With LDA (VWN), we obtain for Cd2SeTe (space group R-3m) a mean density of states in a window of roughly ±0.2 eV centred on EF of 0.338 states/eV per atom and an avg. Fermi velocity vF of 4.826 10⁵ m/s.
Calculations on the magnesium mercury telluride MgHgTe2 (space group No. 156) with DFT (PBE) yield a ΔEf of -0.5 eV atom⁻¹.
With DFT-LDA, we obtain for BaAu2PAs (space group No. 107) a calculated electronic band gap of 0.0 eV.
With DFT (PBE), we obtain for the thallium vanadium selenide Tl3VSe4 (space group No. 217) an electron band mass of 1.50 mₑ.
With revTPSS, we obtain for fcc titanium a mean density of states in a window of roughly ±0.2 eV centred on EF of 1.623 states/eV per atom, an avg. Fermi velocity vF of 3.506 10⁵ m/s, a Hill shear modulus of 42.32 GPa, a Young's modulus (Voigt–Reuss–Hill average) of 113.3 GPa, an elastic constant C11 of 145.4 GPa and an elastic constant C12 of 102.5 GPa. Measurements on Ti (P63/mmc) find a shear modulus of 45 GPa (298 K, annealed) and a Young's modulus of 110 GPa (annealed).
With MACE-MPA-0 (machine-learned potential), we obtain for TiHfCN (space group No. 6) (-0.8% [001] uniaxial strain) an energy difference ΔE with respect to the unstrained lattice of 1.022 meV/atom and a longitudinal stress in uniaxial tension (+) or compression (−) of -3.732 GPa.
With DFT (PBEsol), we obtain for Ga6AlSb3As4 (space group No. 160) a calculated electronic band gap of 0.0 eV.
With vdW-DF-cx, we obtain for the Sc-In compound Sc2In (space group No. 194) (constrained to the Y2In lattice) a mean density of states in a window of roughly ±0.2 eV centred on EF of 1.469 states/eV per atom.
Calculations on the zirconium hafnium nitride ZrHf2N4 (space group No. 160) with DFT (PBE) yield an electron band mass of 0.27 mₑ.
With r2SCAN meta-GGA, we obtain for GeSi15 (space group No. 38) (biaxially strained by +1.5% in the (010) plane) a calculated minimum direct band gap of 0.728 eV.
With HSE06 hybrid DFT, we obtain for MgTe (space group Fm-3m) a calculated electronic band gap of 1.0 eV. As measured, MgTe (phase not stated) has a band gap of 3.49 eV.
With PBE0, we obtain for hexagonal cadmium telluride a calculated electronic band gap of 2.2 eV. In the lab, CdTe (P63mc) shows a band gap of 1.47 eV (film, UV-Vis absorption).
Calculations on MnRuCo2Pt2Ni2 (space group No. 123) (-3.6% (001) biaxial strain, out-of-plane dimension fixed) with SevenNet-0 (machine-learned potential) (remark: doubtful: it relaxed to a cell whose proportions differ from the given one's by over 8%) yield an energy difference ΔE with respect to the unstrained lattice of 42.45 meV/atom and an average in-plane normal stress (+ tensile, − compressive) of -16.85 GPa.
With PW91, we obtain for the indium chromium oxide InCrO3 (space group No. 33) (biaxially strained by +2.4% in the (100) plane) (remark: doubtful: the result may have an error that comes from the set-up or the analysis) an electron band mass of 0.36 mₑ.
With PBE0@PBE, we obtain for SiO2 (space group P6422) a calculated minimum direct band gap of 8.415 eV. When SiO2 (P42/mnm) is measured, the optical gap is 8.75 eV (single crystal, 290 K, optical absorption threshold).
Calculations on Ti8Mo4CN3 (space group P-3m1) with r2SCAN meta-GGA yield a ΔEf of -0.8 eV atom⁻¹.
With rev-vdW-DF2, we obtain for the W-Mo compound W3Mo (space group No. 10) a ΔEf of 0.0 eV atom⁻¹.
Calculations on the scandium silver carbide ScAgC2 (space group No. 129) (P = 2 GPa) with DFT (PBE) yield a lattice constant a of 3.598 Å, a c-axis lattice parameter of 7.895 Å, a mass density of 5.745 g cm⁻³, a mean nearest-neighbour distance of 1.804 Å, a shortest bond length from Ag to its first coordination sphere of 2.409 Å and a maximum distance from Ag to its first-shell neighbors of 2.544 Å.
Calculations on the Cu-Ti compound CuTi (space group No. 63) with AM05 (remark: doubtful) yield an avg. Fermi velocity vF of 2.487 10⁵ m/s.
Calculations on CSi7 (space group No. 8) (biaxially strained by +0.75% in the (001) plane) with GFN1-xTB (tight binding) yield a calculated electronic band gap of 0.0 eV.
Calculations on the cadmium mercury calcium sulfide CdHgCa2S4 (space group No. 156) with r2SCAN meta-GGA yield a ΘD (elastic) of 164.4 K.
With DFT (PBE), we obtain for the tantalum vanadium tungsten carbide TaV4WC6 (space group No. 174) (biaxially strained by +1.6% in the (0001) plane) a mean density of states in a window of roughly ±0.4 eV centred on EF of 0.878 states/eV per atom.
Calculations on the lead iron niobium oxide Pb2FeNbO6 (space group No. 123) (+1.5% (100) biaxial strain, out-of-plane dimension fixed) with PBE+U yield a net magnetic moment μ of 0.5 μ_B/atom.
Calculations on the potassium yttrium sulfide KYS2 (space group No. 166) (+0.5% [11-20] uniaxial strain) with DFT (PBEsol) yield a volume per atom of 25 Å3/atom. As measured, unstrained KYS2 (R-3m) has a volume of 25.54 Å³/atom (293 K, diffraction).